DFT results

TiCr$_{2}$CN$_{2}$ [P3m1] by HSE (remark: doubtful) => atomic volume 8.7 Å³ per atom
CaZnSi$_{2}$N$_{4}$ [I$\bar{4}$] by GGA-PBEsol => atomic volume 11.2 Å³ per atom
CdSe [Fm-3m] by HSE => atomic volume 23.0 Å³ per atom; vs measured: CdSe (P63mc): volume = 28.05 Å³/atom (diffraction)
YScIn$_{2}$N$_{4}$ [I4/mmm], at p = 8 GPa by GGA-PBEsol => atomic volume 12.2 Å³ per atom
magnesium boron nitride [P4/mmm], biaxial ε$_{∥}$ = +1.5%, (001) plane by r²SCAN => atomic volume 10.9 Å³ per atom; vs measured: unstrained Mg3BN3 (P63/mmc): volume = 12.46 Å³/atom (diffraction)
PdRhCo$_{3}$ [Cmmm] by PET-OMat-S (machine-learned potential) => atomic volume 12.5 Å³ per atom
PbFCl-type lanthanum fluoride selenide by GGA-PBEsol => atomic volume 19.9 Å³ per atom
NbCoNiAl [F-43m], at 3 GPa by SevenNet-l3i5 (machine-learned potential) => atomic volume 13.1 Å³ per atom
PtRh [R$\bar{3}$m] by BEEF-vdW => atomic volume 15.1 Å³ per atom
AlZr3Ti2 [P4/mmm] by WC => atomic volume 19.5 Å³ per atom
LiTaIrAl [F-43m] by LDA => atomic volume 13.9 Å³ per atom
Sn$_{2}$Si$_{3}$ [R3m] by r²SCAN+SOC => atomic volume 25.7 Å³ per atom
In$_{3}$Se$_{2}$SF$_{3}$ [R32] by GGA-PBEsol => atomic volume 18.1 Å³ per atom
delafossite copper gallium oxide [R$\bar{3}$m] by GGA-PBEsol => atomic volume 10.9 Å³ per atom; vs measured: volume = 11.32 Å³/atom (diffraction)
Hg4SSeTe2 [P3m1] by GGA-PBEsol => atomic volume 30.7 Å³ per atom
YNi$_{2}$In [P6$_{3}$/mmc] by OFR2 => atomic volume 17.2 Å³ per atom
germanium carbide [R$\bar{3}$m], biaxial ε$_{∥}$ = +1.5%, (10$\bar{1}$0) plane by GGA-PBEsol => atomic volume 12.6 Å³ per atom
CaNi$_{3}$Al$_{2}$ [P6/mmm], at p = 2 GPa by GGA-PBEsol => atomic volume 14.5 Å³ per atom
Sc3Zn4Si2 [P-62m] by HSE => atomic volume 16.7 Å³ per atom
Cd2STe [Pmn21] by r²SCAN+D3(BJ)+SOC => atomic volume 29.4 Å³ per atom
Zn$_{2}$C [P6$_{3}$/mmc] by GGA-PBEsol => atomic volume 13.7 Å³ per atom
Mg$_{3}$ZnO$_{4}$ [Imm2], at p = 12 GPa by PET-OMat-S (machine-learned potential) => atomic volume 10.6 Å³ per atom
Y$_{2}$LuAuZn$_{2}$ [P$\bar{3}$m1] by r²SCAN-L => atomic volume 22.3 Å³ per atom
Hg$_{2}$SnGeP$_{4}$ [I$\bar{4}$] by SCAN+rVV10 => atomic volume 23.4 Å³ per atom
fluorite-type mercuric fluoride by SOGGA => atomic volume 14.2 Å³ per atom; vs measured: volume = 14.17 Å³/atom (diffraction)
CaLaIn$_{4}$ [Imm2] by r²SCAN => atomic volume 27.9 Å³ per atom
Y$_{3}$Lu$_{5}$O$_{4}$ [C2] by r²SCAN+D3(BJ)-ATM => atomic volume 18.8 Å³ per atom
CoPtNi$_{2}$GeSi [P4mm] by r²SCAN => atomic volume 12.3 Å³ per atom
In2Ga3P4Sb [R3m] by SOGGA => atomic volume 23.6 Å³ per atom
Ba$_{2}$AlGa$_{3}$Te$_{8}$ [P$\bar{4}$2m] by HSE => atomic volume 35.6 Å³ per atom
TiRuNiZn [Pmmm] by LDA => atomic volume 12.4 Å³ per atom
SrAuCuGe$_{2}$ [I$\bar{4}$m2] by GGA-PBEsol => atomic volume 19.5 Å³ per atom